GGA-PBEsol gives PbTiO3 (P21/m, monoclinic) (remark: without LO-TO splitting) a highest optical phonon frequency at Γ of 797 1/cm. Measurements on PbTiO3 (tetragonal, P4mm) find a highest zone-centre phonon of 794 cm⁻¹ (single crystal, A1(LO3) mode, Raman).

DFT-LDA predicts that h-BN (shear strain of +4.5% between the [1-100] and [0001] directions) (remark: doubtful: the differences between the cells may be largely numerical noise or rounding; without LO-TO splitting) has a highest optical phonon frequency at Γ of 1387 1/cm. Experiment gives unstrained BN (hexagonal, AA' stacking, P63/mmc) a highest zone-centre phonon of 1366 cm⁻¹ (Raman spectroscopy).

GGA-PBEsol predicts that W3V (Cmcm, orthorhombic) (remark: without LO-TO splitting) has a highest optical phonon frequency at Γ of 311 1/cm.

GGA-PBEsol gives PbSi2Ge3 (P3m1) (on the lattice of SnSi2Ge3) (remark: without LO-TO splitting) a highest optical phonon frequency at Γ of 382 1/cm.

r²SCAN gives Ga4NP2As (Pm) (remark: without LO-TO splitting) a highest optical phonon frequency at Γ of 557 1/cm.

PET-MAD-S 1.6 (machine-learned potential) predicts that Cd3Hg3Se2Te4 (Cm, monoclinic) (under uniaxial strain of +1.2% in the [010] direction) (remark: without LO-TO splitting) has a highest optical phonon frequency at Γ of 168 1/cm.

rVV10 gives ZrSe5 (Cmcm, orthorhombic) (under uniaxial strain of -0.8% in the [001] direction) (remark: without LO-TO splitting) a highest optical phonon frequency at Γ of 282 1/cm.

PET-MAD-S 1.6 (machine-learned potential) predicts that In2Ga3AlN6 (P3m1, trigonal) (remark: without LO-TO splitting) has a highest optical phonon frequency at Γ of 795 1/cm.

r²SCAN+D3(BJ) gives LuGaTe3 (Cmc21, orthorhombic) (remark: without LO-TO splitting) a highest optical phonon frequency at Γ of 224 1/cm.

HSE gives Nb5V (C2/m, monoclinic) (remark: without LO-TO splitting) a highest optical phonon frequency at Γ of 225 1/cm.

GFN1-xTB (tight binding) predicts that ZrMoS4 (Pmmn) (+3.6% uniaxial strain along [100], other dimensions held) (remark: doubtful: it relaxed to a cell whose proportions differ from the given one's by over 8%; without LO-TO splitting) has a highest optical phonon frequency at Γ of 329 1/cm.

GGA-PBEsol predicts that Ag2HgSnS3Se (Cm, monoclinic) (+2% [010] uniaxial strain, lateral dimensions fixed) (remark: without LO-TO splitting) has a highest optical phonon frequency at Γ of 312 1/cm.

optB88-vdW predicts that VPt (P4/mmm, tetragonal) (under uniaxial strain of -2% in the [001] direction) (remark: without LO-TO splitting) has a highest optical phonon frequency at Γ of 233 1/cm.

GGA-PBEsol predicts that MgCd2O3 (P-3m1, trigonal) ((0001) biaxial strain, ε = -1.5%) (remark: without LO-TO splitting) has a highest optical phonon frequency at Γ of 510 1/cm.

rev-vdW-DF2 predicts that B1 ZrC (remark: without LO-TO splitting) has a highest optical phonon frequency at Γ of 430 1/cm. Measurements on it find a zone-centre TO phonon of 13 THz (zone-centre optical mode, TO and LO not distinguished).

PET-OMAD-S (machine-learned potential) gives MnP-type NiSi (Pnma) (+1% biaxial strain in the (100) plane) (remark: without LO-TO splitting) a highest optical phonon frequency at Γ of 403 1/cm. When NiSi (Pnma) is measured, the highest zone-centre phonon is 398 cm⁻¹ (film, Raman scattering at room temperature).